Compound & Symmetry & Case & observed & Functional & Remark & Result \\
\hline
Ta3W6Nb2Mo & Immm & - & - & r²SCAN+D3(BJ)-ATM+SOC & - & theoretical energy gap 0.00 eV \\
MgAl2O4 & Cmcm & +1% uniaxial strain along [001], other dimensions held & - & r²SCAN & - & strain energy 1.102 meV atom⁻¹; uniaxial stress (tension positive) 4.090 GPa \\
MoCo5RhGa & Pmmm & - & - & r²SCAN & doubtful: the cells may be in different spin or electronic states, so their differences needn't come from the stated change & energy of mixing ΔE_mix (reference states: MoRh6Ga and MoCo6Ga, both in space group P4/mmm) -32.51 meV atom⁻¹ \\
NiAu2CuSn2 & Immm & at 8 GPa & - & r²SCAN & - & cell length a 3.860 angstrom; length of lattice vector b 4.100 angstrom; cell parameter along the c axis 12.58 angstrom; mass density 12.57 g/cm³; ⟨d_NN⟩ 2.636 angstrom; min. Au–1NN distance 2.587 angstrom \\
Ba2TaSnO6 & P4/mmm & +0.75% uniaxial strain along [110] & - & HISS & - & theoretical energy gap 0.00 eV \\
hexagonal Be3N2 & - & - & Be3N2 (Ia-3): band gap = 3.8 eV (film, ellipsometry) & GGA-PBEsol & - & theoretical lowest direct band-gap energy E_dir 4.653 eV \\
In3Ga3As4P2 & P3m1 & - & - & GGA-PBEsol & - & ΔE_f -0.24 eV atom⁻¹ \\
NaCl & - & +2.4% biaxial strain in the (110) plane, other dimensions held & unstrained NaCl (rocksalt, Fm-3m): band gap = 8.4 eV (80 K, direct, Γ15(3/2)-Γ1 interband threshold, optical absorption) & GW (G0W0@LDA) & - & theoretical lowest direct band-gap energy E_dir 7.868 eV \\
SnSi5 & C2/m & - & - & GFN1-xTB (tight binding) & without LO-TO splitting & maximum zone-center phonon frequency (no LO-TO splitting) 474 cm^-1 \\
K2RbScI6 & R3 & - & - & GGA-PBEsol & doubtful & electron effective mass 3.42 m_0 \\
V2Nb2CN3 & Pmm2 & - & - & PET-OMat-S (machine-learned potential) & - & cell volume per atom 10.1 Å3/atom \\
Ga2Al2B2Sb5P & C2 & - & - & r²SCAN & - & average distance from P to its 4 nearest neighbors 2.249 angstrom; average distance from Sb to its 4 nearest neighbors 2.549 angstrom \\